In experiments on Te (P3121), the volume is 34.00 Å³/atom (diffraction). At the PET-MAD-S 1.6 (machine-learned potential) level, t-tellurium (remark: doubtful: it relaxed to a cell whose proportions differ from the given one's by over 8%) shows a cell volume per atom of 36.5 Å³ per atom.
According to DFT (PBE), a sheet of InGa2Se2S (Cm) (2 layers) has a hole effective mass (harmonic mean over directions) of 3.999 m_e.
At the DFT (PBEsol) level, Sn4SiGe3O16 (Immm) shows a hole effective mass (harmonic mean over directions) of 1.355 m_e, a polycrystalline shear modulus in the Voigt-Reuss-Hill approximation of 110.2 GPa, an E$_{Hill}$ of 282.8 GPa, a Γ-point frequency of the computational cell's topmost phonon branch of 788.7 cm^-1 and an energy relative to the composition-weighted average of SnGeO$_4$ and SnSiO$_4$ in their Cmmm forms of 2.591 meV per atom.
At the DFT (PBEsol) level, Pt substituting for Pd (site 1 of 2) in NaPd3 (I4/mmm) (1 in 24) shows a cell length a of 3.931 angstrom, a length of lattice vector c of 7.938 angstrom, a ⟨d$_{NN}$⟩ (dopant site, 12-fold coordination) of 2.784 angstrom and a per-atom volume change ΔV/V$_0$ of 0.024 %.
According to r2SCAN meta-GGA, Cd at the In position in a sheet of ordered In$_{0.5}$Ga$_{0.5}$Se (sublattice concentration 1/9) (remark: doubtful) has a net spin magnetisation per cell of 1 μ_B.
At the GW (G₀W₀@PBE) level, Al$_4$Te$_2$SeS (P3m1) shows a computed energy gap of 1.62 eV.
According to r2SCAN meta-GGA, Zr2Se3S (P21) has a formation energy from the elements of -1.53 eV atom⁻¹.
At the DFT (PBEsol) level, ordered HgTe$_{0.75}$S$_{0.25}$ (P$\bar{4}$3m) shows a polycrystalline shear modulus in the Voigt-Reuss-Hill approximation of 11.41 GPa, an E$_{Hill}$ of 31.59 GPa, a Γ-point frequency of the computational cell's topmost phonon branch of 217.5 cm^-1, an energy relative to the composition-weighted average of HgTe and HgS in their F$\bar{4}$3m forms of 22.43 meV per atom, a ν$_H$ of 0.384 and a polycrystalline longitudinal elastic wave velocity v$_l$ of 2.775 km/s.
At the SCAN level, a neutral B interstitial in Pd6AlBBi (P-6) (27-atom cell) shows a density of states within about 0.4 eV of the Fermi energy of 0.269 states/eV per atom.
According to PBE+D3, In$_2$GaP$_3$(1 0 0) (I$\bar{4}$m2) (6.1 Å thick film) (remark: doubtful: it includes the strain energy of another functional's geometry) has a specific surface energy of 0.85 J m⁻².
At the DFT (PBEsol) level, the (111) surface of Ca3Sr (Pm-3m) (6.4 Å film) shows a work function φ of 2.81 eV.
At the DFT (PBEsol) level, a neutral Ta vacancy in alpha-CTa$_2$ (P$\bar{3}$m1) (27-atom simulation cell) shows a density of states within about 0.4 eV of the Fermi energy of 0.442 states/eV per atom.
According to PET-MAD-S 1.6 (machine-learned potential), WSiC$_2$(11$\bar{2}$0) (R3m) (9.3 Å thick film) has a specific surface energy of 2.37 J m⁻².
In experiments on PbGeO3 (phase not stated), the optical gap is 3.94 eV (powder, nanostructure, flower-like microstructures of nanorods 100-300 nm wide, optical absorption edge). At the HSE06 hybrid DFT level, a neutral Pb-on-Ge antisite in PbGeO3 (R-3c) (40-atom cell) shows a computed maximum gap around the Fermi energy of 1.241 eV and a computed E$_{LUMO}$ − E$_{HOMO}$ of 1.241 eV.
According to SCAN, a neutral Nb vacancy (site 2 of 2) in NbSiC$_2$ (P3m1) (relative to the pure elements, supercell of 32 atoms) (remark: doubtful: it includes the strain energy of another functional's geometry) has a formation energy E$_f$ of 3.85 eV.
At the DFT (PBE) level, neutral antisite Al on the Ru sublattice in B2 ruthenium monoaluminide (Ru-rich limit, 32-atom supercell) (remark: doubtful: it includes the strain energy of another functional's geometry) shows a formation energy E$_f$ of 1.50 eV.
At the r2SCAN meta-GGA level, rutile vanadium(IV) oxide(1 0 0) (6.8 Å thick film) shows a density of states within about 0.2 eV of the Fermi energy of 0.342 states/eV per atom, a DOS spin polarization near E$_F$ of 100 % and a maximum site-projected spin moment of 1.540 μ_B.
At the MACE-MPA-0 (machine-learned potential) level, A15 Nb$_3$In shows a bulk modulus B$_0$ of 115 GPa.
At the SevenNet-l3i5 (machine-learned potential) level, In$_3$Al$_2$P$_2$As$_3$ (Cm) shows a lowest optical phonon frequency at Γ (imaginary shown as negative) of 60.71 cm^-1.
According to HSE06+D3(BJ), the (1 0 1) surface plane of Bi$_2$O$_2$Se (bismuth oxyselenide) (I4/mmm) (3.7 Å thick film) has a computed energy gap of 2.40 eV.
According to DFT (PBE), Zr2SnGeO8 (I-42m) has a formation energy from the elements of -2.48 eV atom⁻¹.
Experimentally, WS2 (R3m) has a volume of 17.74 Å³/atom (diffraction). According to PBEsol+D3(BJ)-ATM+SOC, 3R-tungsten(IV) sulfide has a cell volume per atom of 16.6 Å³ per atom.
At the r2SCAN meta-GGA level, Ti2HfCN2 (Imm2) shows a density of states within about 0.2 eV of the Fermi energy of 0.360 states/eV per atom.
According to r2SCAN meta-GGA, the (110) surface of B2 CoAl (Pm-3m) (9.9 Å film) has a work function φ of 4.95 eV.
Experiment gives GaAs (phase not stated) an ionisation energy of 5.47 eV (photothreshold). At the DFT (PBEsol) level, the (11-20) surface of wurtzite GaAs (P63mc) (4.0 Å film) shows an ionization energy of 5.53 eV.
According to DFT-LDA, YTaBr2Cl6 (P1) (remark: doubtful: it includes the strain energy of another functional's geometry) has an energy relative to the composition-weighted average of YTaCl$_8$ and YTaBr$_8$ in their P2 forms of 0.653 meV per atom.
According to WC, TiWTe$_8$(1 0 0) (P422) (12.9 Å thick film) has a computed energy gap of 0.00 eV.
According to PBE0@PBE, AlSe (C2/m) has a computed energy gap of 2.61 eV.
At the BLYP level, a neutral O self-interstitial in Sc$_2$InAlO$_6$ (R3) (relative to the pure elements, supercell of 40 atoms) (remark: doubtful: it includes the strain energy of another functional's geometry) shows a formation energy E$_f$ of 2.28 eV.
According to DFT (PBE), rutile molybdenum(IV) oxide(1 0 0) (9.3 Å thick film) has an average nearest-neighbour interatomic distance of 1.961 angstrom, a film thickness (nucleus to nucleus) of 9.013 angstrom and a minimum atomic pair distance r$_{min}$ of 1.920 angstrom.
According to DFT-LDA, PbSnS$_2$(10$\bar{1}$0) (R$\bar{3}$m) (5.9 Å thick film) has an EA of 4.29 eV.
At the DFT-LDA level, a neutral N vacancy (next to 3 In and 3 Sc) in ScInN2 (R-3m) (32-atom cell, from the pure elements) (remark: doubtful: it includes the strain energy of another functional's geometry) shows a formation energy E$_f$ of 2.81 eV.